Calculated properties

When MnO6Sr2Ti (space group Fm-3m) is calculated with GGA-PBE (remark: not the ground state; doubtful), the hole mass (harmonic mean over directions) is 3.026 m_e.

When ordered CdS0.6Se0.4 (space group R3m) is calculated with GGA-PBEsol, the volume is 26.0 Å³/atom.

When fluorite-type In2Pt is calculated with GGA-PBEsol, the elastic constant C44 is 32.64 GPa, the Poisson's ratio (Hill average) is 0.372, the longitudinal speed of sound in a polycrystal is 3.707 km/s, the transverse speed of sound in a polycrystal is 1.672 km/s and the elastic Debye temperature is 202.1 K.

We ran GFN1-xTB (tight binding) on a two-dimensional structure of ordered W0.5Mo0.5S2 (isotropic in-plane strain of +0.75%) and found that its energy relative to the unstrained cell is 1.295 meV/atom and its mean in-plane stress, positive in tension is 0.895 N/m.

When Co2NiCu (space group R3m) is calculated with SCAN, the magnetic moment is 1.05 μB/atom.

When AlNbSb2Cl2 (space group P2/m) is calculated with PBE+D3(BJ), the density is 5.199 g/cm³, the mean distance to the nearest neighbour is 2.630 Å, the lattice constant a is 6.436 Å, the lattice constant b is 3.095 Å, the lattice constant c is 6.990 Å and the β of the conventional cell is 95.11 °.

We ran GGA-PBEsol on CdMg2O3 (space group Immm) (biaxially strained by +3% in the (001) plane) and found that its volume is 11.2 Å³/atom.

We ran GGA-PBE on a two-dimensional structure of molybdenum(IV) telluride and found that its electron affinity is 3.80 eV.

Measurements on K2TaCl6 (Fm-3m) find a volume of 27.72 Å³/atom (293 K, diffraction). When potassium hexachlorotantalate(IV) (space group Fm-3m) is calculated with MACE-MPA-0 (machine-learned potential), the volume is 29.1 Å³/atom.

When GeMo2Si7W2 (space group P4mm) is calculated with GGA-PBE, the volume is 13.9 Å³/atom.

We ran PET-OMat-S (machine-learned potential) on 4H-germanium (shear strain of +1.12% between the [1-100] and [0001] directions) and found that its energy relative to the unstrained cell is 0.317 meV/atom and its shear stress is 0.388 GPa.

When A15 triniobium aluminide (+1% biaxial strain in (110), no Poisson relaxation) is calculated with r²SCAN, the density of states within about 0.2 eV of the Fermi level is 1.397 states/eV per atom and the mean in-plane stress, positive in tension is 2.941 GPa.

When CdCu4MgO6 (space group Cm) is calculated with CHGNet 0.3.0 (machine-learned potential), the shear modulus (Hill average) is 8.19 GPa, the Young's modulus (Hill average) is 24.00 GPa, the Poisson's ratio (Hill average) is 0.465, the longitudinal speed of sound in a polycrystal is 4.840 km/s, the transverse speed of sound in a polycrystal is 1.234 km/s and the elastic Debye temperature is 180.6 K.

When Mo2NbSe8W (space group P3m1) (biaxially strained by -2% in the (0001) plane) is calculated with PBE+D3(BJ), the density of states within about 0.4 eV of the Fermi level is 0.240 states/eV per atom, the energy relative to the unstrained cell is 11.63 meV/atom and the mean in-plane stress, positive in tension is -4.636 GPa.

We ran SCAN on HfN3Nb2 (space group C2/m) and found that its density of states within about 0.4 eV of the Fermi level is 0.288 states/eV per atom.

We ran GGA-PBE on TiPdSi2 (space group P21/m) (-1.6% biaxial strain in the (100) plane) and found that its density of states within about 0.2 eV of the Fermi level is 0.343 states/eV per atom, its energy relative to the unstrained cell is 4.323 meV/atom and its mean in-plane stress, positive in tension is -2.809 GPa.

When MoS2Se6W3 (space group P3m1) ([1-100] axis strained uniaxially by -1%) is calculated with HSE06@PBE, the calculated band gap is 1.08 eV.

We ran GGA-PBEsol on CsTlBr2 (space group P-3m1) and found that its formation energy is -1.37 eV/atom.

When NiWMo2 (space group Cmm2) (+1.6% uniaxial strain along [100]) is calculated with GGA-PBE, the volume is 14.8 Å³/atom.

We ran WC on C2GaMn6Pb (space group P4/mmm) and found that its magnetic moment is 0.95 μB/atom.

We ran GGA-PBEsol on B2 AlRh (cell parameters taken from FeRh) and found that its calculated band gap is 0.00 eV.

We ran revPBE+D3(BJ) on AlGa2LuS6 (space group R3) (remark: doubtful: it includes the strain energy of another functional's geometry) and found that its formation energy is -1.18 eV/atom.

We ran MACE-MPA-0 (machine-learned potential) on titanium monosilicide (space group Fm-3m) (remark: without LO-TO splitting) and found that its highest zone-center phonon is 357 cm-1.

When O6Pb2SnTi (space group P4mm) is calculated with GGA-PBEsol, the lattice constant a is 3.992 Å, the lattice constant c is 8.174 Å, the density is 8.627 g/cm³, the mean distance to the nearest neighbour is 2.080 Å, the shortest distance from Sn to its first shell of neighbours is 2.003 Å and the longest distance from Sn to its first shell of neighbours is 2.251 Å.